DFT results

Q: What does GGA-PBEsol give for BSiGeP [Cc] (remark: doubtful)?
A: The electron effective mass m* is 0.32 mₑ.

Task: estimate the PBEsol on HSE06 bands+SOC result for LiYPtSi [F4̄3m].
Answer: direction-averaged μe at 300 K 43.28 cm² V⁻¹ s⁻¹ and μp at 300 K (isotropic average) 117.5 cm² V⁻¹ s⁻¹

Task: estimate the r2SCAN+rVV10 result for RuNi₂Cu [P6̄m2] (-1.5% uniaxial strain along [1-100]).
Answer: electronic DOS in a window of about ±0.2 eV centered on the Fermi energy 0.989 states/eV per atom, average vF 3.451 10⁵ m/s, directionally averaged bare plasma frequency 6.203 eV, direction-averaged ρλ 6.414 10⁻¹⁶ Ω m², elastic strain energy 2.014 meV atom⁻¹ and stress along the uniaxial loading direction (positive for tension) -3.885 GPa

Q: What does GGA-PBEsol give for Co₂NiGe₃ [C2/m] (remark: without LO-TO splitting)?
A: The ω_max(Γ) is 299 1/cm.

Task: estimate the r2SCAN+D3(BJ) result for Al₂SSe₂ [C2/m] (remark: doubtful: two programs disagree under rev-vdW-DF2).
Answer: electron effective mass m* 0.51 mₑ

Q: What does r²SCAN give for LiBC₄P₄ [P4̄3m]?
A: The electron effective mass m* is 8.22 mₑ.

Task: estimate the rigid-ion Morse (force field) result for lithia [P4₂/mnm].
Answer: volume per atom 10.0 Å3/atom
In experiments on Li2O (Fm-3m), the volume is 8.22 Å³/atom (diffraction).

Task: estimate the HSE result for SnGeSi₆ [Pm] (+0.75% shear strain between [100] and [001]).
Answer: computed Eg 0.44 eV

Q: What does SOGGA give for MnCo [Pmma] (at 4 GPa) (remark: without LO-TO splitting)?
A: The ω_max(Γ) is 340 1/cm.

Task: estimate the GGA-PBEsol result for Al₃ZnIn₂ [P4/mmm].
Answer: wavenumber of the lowest-lying optical phonon at the Brillouin zone centre (negative if imaginary) 28.22 1/cm

Q: What does PBEsol+DMFT give for 1T-VSe2 [P-3m1]?
A: The largest paramagnetic-state d-shell local moment at long times is 0.622 μB, the highest instantaneous on-site magnetic moment of the d electrons is 1.928 μB and the m*/m_band is 1.607.

Task: estimate the r²SCAN result for CuInGa4Se8 [P-42m] (remark: without LO-TO splitting).
Answer: ω_max(Γ) 283 1/cm